Benchmark for MnSbSe2I (C2/m)

Volume
- experiment: 27.15 Å³/atom (153 K, diffraction)
- calculated, r²SCAN+rVV10: 27.01 Å³/atom
- calculated, DFT (PBEsol): 25.79 Å³/atom
- calculated, DFT (PBE): 27.75 Å³/atom
- calculated, DFT (LDA): 25.33 Å³/atom
- calculated, MACE-MPA-0 (machine-learned potential): 28.17 Å³/atom